With HSE06, we obtain for Nb3VO6 [#182] a largest spin moment on one atom of 1.970 μB.

Calculations on BaMnCO3F2 [#176] (ferromagnetically ordered) with TASK yield a largest spin moment on one atom of 4.572 μB.

Calculations on AgNi2IO6 [#146] (biaxially strained by -2% in the (0001) plane) with HISS (remark: not the ground state) yield a largest spin moment on one atom of 1.798 μB, an energy relative to the unstrained cell of 8.511 meV/atom and a mean in-plane stress, positive in tension of -6.039 GPa.

Calculations on La3FeGaS7 [#173] (ferromagnetically ordered) with PBEsol (remark: doubtful: the run may have ended in a false, metastable or unconverged electronic or spin state) yield a largest spin moment on one atom of 0.000 μB.

With PBEsol, we obtain for graţianite (MnBi2S4) (ferromagnetically ordered) a largest spin moment on one atom of 4.059 μB.

With PBEsol+SOC, we obtain for C4H14Cl2CoN2O6 [P21/c] a largest spin moment on one atom of 2.573 μB and a largest orbital moment on one atom, in size of 0.224 μB.

Calculations on eriochalcite (H4CuO2Cl2) (under 7.5 GPa pressure) with r²SCAN+SOC yield a largest spin moment on one atom of 0.661 μB and a largest orbital moment on one atom, in size of 0.062 μB.

Calculations on Sr2UNiO6 [Fm-3m] with PBEsol yield a largest spin moment on one atom of 1.430 μB, a shear modulus (Hill average) of 50.49 GPa, a Young's modulus (Hill average) of 135.0 GPa, an elastic constant C11 of 226.5 GPa, an elastic constant C12 of 93.60 GPa and an elastic constant C44 of 41.97 GPa.

Calculations on Ru2Ir9Co [#123] (biaxially strained by +1.2% in the (001) plane) with PBEsol (remark: doubtful) yield a largest spin moment on one atom of 0.615 μB.

With HSE06, we obtain for Mn3SeO8 [#3] (remark: not the ground state) a largest spin moment on one atom of 3.079 μB.

Calculations on Mn6FeInO2 [#225] (biaxially strained by -1.2% in the (001) plane) with HSE06 yield a largest spin moment on one atom of 4.092 μB.

Calculations on Cs2UI6 [#225] with r2SCAN yield a largest spin moment on one atom of 2.237 μB.

Calculations on gamma-manganous sulfide (under 3 GPa pressure) with mBEEF (remark: not the ground state) yield a largest spin moment on one atom of 4.471 μB. When MnS (wurtzite, P63mc) at ambient pressure is measured, the ordered moment is 5 μB (for Mn).

Calculations on Sr2CuF6 [#64] with PBEsol yield a largest spin moment on one atom of 0.700 μB.

Calculations on rokühnite (H4FeO2Cl2) (ε_[001] = +3%, uniaxial) with PBEsol yield a largest spin moment on one atom of 3.540 μB and a uniaxial stress, positive in tension of 0.979 GPa.

With HSE06, we obtain for VSe (vanadium(II) selenide) [#63] a largest spin moment on one atom of 2.507 μB.

With PBEsol+SOC, we obtain for CoSnF6 [#148] a largest spin moment on one atom of 2.685 μB and a largest orbital moment on one atom, in size of 0.170 μB.

Calculations on Cs3RbRhO4 [#8] ([010]–[100] shear strain: +5.4%) with PBEsol+SOC yield a largest spin moment on one atom of 1.518 μB and a largest orbital moment on one atom, in size of 0.091 μB.

With r2SCAN, we obtain for KNdO2 [#166] ((10-10)-plane biaxial strain: +1.5%, cell clamped out of plane) a largest spin moment on one atom of 2.678 μB, an energy relative to the unstrained cell of 3.178 meV/atom and a mean in-plane stress, positive in tension of 2.492 GPa.

With HSE06, we obtain for TlAgMnSnI6 [#146] a largest spin moment on one atom of 4.554 μB.

With sX-LDA, we obtain for VSn3S7Se [#156] a largest spin moment on one atom of 1.973 μB.

With TM, we obtain for Cu3Au-type Ni3In (AFM, alternating (111) planes) a largest spin moment on one atom of 0.003 μB.

Calculations on GdInCl6 [#15] with Hartree-Fock yield a largest spin moment on one atom of 6.923 μB.

Calculations on RuAg2Cu3 [#156] ((0001)-plane biaxial strain: +2.4%, cell clamped out of plane) with r²SCAN-L (remark: doubtful) yield a largest spin moment on one atom of 1.006 μB.

With N12, we obtain for MnO (manganous oxide) [#8] (under 6 GPa pressure) a largest spin moment on one atom of 4.010 μB. Experiment gives MnO (rocksalt with rhombohedral distortion below the Neel temperature, Fm-3m) at ambient pressure an ordered moment of 4.892 μB (for Mn).

With HSE06, we obtain for CuAlF5 [#71] a largest spin moment on one atom of 0.868 μB.

With HSE06, we obtain for VCoSb [#216] (tetrahedral spin order) a largest spin moment on one atom of 1.833 μB.

Calculations on Mo2InGaO8 [#44] ([001]–[010] shear strain: +4.5%) with HSE06 yield a largest spin moment on one atom of 1.059 μB.

Calculations on CsVSe2 [#15] (ferromagnetically ordered) with HSE06 (remark: doubtful: a missing or small moment may come from starting with too little spin, or none) yield a largest spin moment on one atom of 0.002 μB.

With TASK, we obtain for MgVO3 [#63] (biaxially strained by +2.4% in the (100) plane) a largest spin moment on one atom of 1.139 μB.

Calculations on double perovskite La2FeCoO6 [#148] (ε_[0001] = -0.75%, uniaxial) with HSE06 yield a largest spin moment on one atom of 4.128 μB.

Calculations on SrBiFeZrO6 [#146] with optB88-vdW+U (remark: not the ground state) yield a largest spin moment on one atom of 4.257 μB.